DFT results

[r2SCAN+rVV10] LuTe6Y (Amm2): width of the energy window where the principal components of Re ε differ in sign = 1.96 eV, C* (CIE L*C*h) = 26, CIELAB lightness = 75, a* = 13, b* color value (+ yellow, − blue) = 22, minimum plasma frequency over polarization directions = 0.62 eV
[r2SCAN] YMn2PN (Cmcm): enthalpy of formation = -1.12 eV atom⁻¹
[linear response in PBEsol] AsPdSe (P213): electron-phonon mass enhancement parameter λ = 0.48
[PBEsol] Ti2TcPt (Fm-3m): computed band-gap energy = 0.00 eV
[r2SCAN] Cl6CrCs2 (I4/mmm): mean atomic volume = 30.2 Å³ per atom
[a calculation of effective masses (r2SCAN on HSE06's structure, without spin-orbit coupling)] Cd3Na2O4 (Cm): hole effective mass in the lightest direction = 0.67 m_e, effective hole mass mh* along the direction of largest mass = 19.5 m_e, separation ΔE between the top valence band and the next lower band at the hole band edge = 0.15 eV, closest approach in energy of the next band to the lowest conduction band in the vicinity of the CBM = 3.75 eV, smallest energy separation to the next band among states near the valence band maximum = 0.07 eV, larger of mean me* and mean mh* at the r²SCAN level = 1.77 m_e
[r2SCAN] CaTlGa (P-6m2): magnetic moment = 0.00 μ_B/atom
[r2SCAN] rocksalt lithium chloride: magnetic moment = 0.00 μ_B/atom
[r2SCAN] NaPb3S4 (Pm-3m): enthalpy of formation = -0.72 eV atom⁻¹
[r2SCAN's bands fitted to HSE06's (with spin-orbit coupling)] Li2MgS2 (P-3m1), temperature: 300, bands: hse06, carriers: holes, doping: 19: HSE06+SOC band gap of the bands used = 4.62 eV
[r2SCAN] NNaZn (P4/nmm): enthalpy of formation = -0.05 eV atom⁻¹
[HSE06+D3] hexagonal gallium monotelluride (P63/mmc): computed band-gap energy = 0.58 eV [expt.: GaTe (P63/mmc): smallest direct gap 1.45 eV (film, optical transmission)]
[an independent-particle absorption spectrum (r2SCAN+rVV10, shifted to HSE06's gap)] K2Na2P2Sr (R-3m): maximum theoretical power conversion efficiency (PCE) of a solar absorber layer 50 nm thick = 15.6 %, birefringence at a wavelength of 589 nm = 0.039, optical constant n at 589 nm = 3.13, computed blueshift of the optical absorption onset from the electronic band gap = 0.14 eV
[PBEsol] AlIr2Mg (Fm-3m): phonon-limited resistivity along the most conductive direction at 300 K = 2.23 uOhm cm, ratio of the resistivity along the least conductive direction to that along the most conductive = 1.00, Ziman resistivity ρe-ph at T = 77 K = 0.36 uOhm cm, temperature coefficient of the phonon-limited resistivity at 300 K = 0.369 % per K, Drude relaxation time at 300 K = 42.5 fs, PBEsol plasma energy = 7.18 eV
[HSE06] Cs2Ni3Se4 (Fmmm): computed direct band gap = 2.31 eV
[r2SCAN+rVV10] LaPaN2Se (P4mm): computed direct band gap = 2.37 eV